Simulation summary

With r²SCAN, we obtain for hexagonal TmMnGe (space group No. 189) a shear modulus of 55.1 GPa, a Young's modulus of 136 GPa, a Poisson ratio of 0.24, a density of 8.60 g/cm³, a hydrostatic bulk modulus of 85.4 GPa and a universal anisotropy index of 0.54. With r²SCAN, we obtain for orthorhombic Ba5TiN4F2 (space group No. 38) an elastic constant (C44) of 12.9 GPa, an elastic constant (C55) of 17.3 GPa and an elastic constant (C66) of 20.0 GPa. With r2SCAN+U, we obtain for tetragonal CrRhGeO6 (space group No. 102) a log moment slope with log volume of 1.18 and a hydrostatic bulk modulus of 245 GPa. With r²SCAN, we obtain for monoclinic La3NiGa (space group No. 12) a permittivity at 633 nm (ε1) of -1.9 and a permittivity at 633 nm (ε2) of 25. Calculations on hexagonal InBi2 (space group No. 191) with r2SCAN+rVV10 yield a volume of 30.5 Å³/atom. Calculations on Mg3P2 (space group P-3m1) with r2SCAN+SOC yield a r2SCAN gap with the coupling of 1.64 eV. In experiments on Mg3P2 (Ia-3), the band gap is 1.6 eV (approximate value). Calculations on La2MnCo3As4 (space group P-4m2) with r²SCAN yield a nearest neighbours (Co–As) of 2.36 Å, a nearest neighbours (Mn–As) of 2.56 Å and a nearest neighbours (La–As) of 3.11 Å. Calculations on cubic TlTe2O6 (space group No. 227) with r²SCAN yield a permittivity at 633 nm (ε1) of 0.15 and a permittivity at 633 nm (ε2) of 0.82. Calculations on rhombohedral CaCu3Mn3RuO12 (space group No. 148) with HSE yield a calculated band gap of 0.25 eV. Calculations on monoclinic Ce5CmN6 (space group No. 12) with r²SCAN yield a mean Bader charge (Ce) of 1.77 e, a mean Bader charge (Cm) of 1.68 e and a mean Bader charge (N) of -1.76 e. With r2SCAN+rVV10, we obtain for triclinic FrSb2Te4 (space group No. 2) a nearest neighbours (Sb–Te) of 2.80 Å, a nearest neighbours (Te–Te) of 2.81 Å and a nearest neighbours (Fr–Te) of 3.85 Å. With r²SCAN, we obtain for rhombohedral Sc8As3NS3 (space group No. 166) a permittivity at 633 nm (ε1) of 4.4 and a permittivity at 633 nm (ε2) of 6.6. Calculations on orthorhombic KAgF3 (space group No. 62) with r²SCAN yield a volume of 16.1 Å³/atom. Experimentally, it has a volume of 16.09 Å³/atom (293 K, diffraction). Calculations on CH2N6O2 (space group P-1) with r2SCAN+rVV10 yield a shear modulus of 7.5 GPa, a Young's modulus of 19.4 GPa, a Poisson ratio of 0.29, a density of 1.83 g/cm³, a hydrostatic bulk modulus of 14.9 GPa and a universal anisotropy index of 2.7. With r²SCAN, we obtain for tetragonal SrCuGaSi2 (space group No. 119) an electrons per atom (filled shells, Si 3p) of 3.3 and a band centre from the Fermi level (filled shells, Si 3p) of -3.61 eV. With r²SCAN, we obtain for monoclinic C6H3ClF3NO (space group No. 14) a r2SCAN gap without the coupling of 3.25 eV.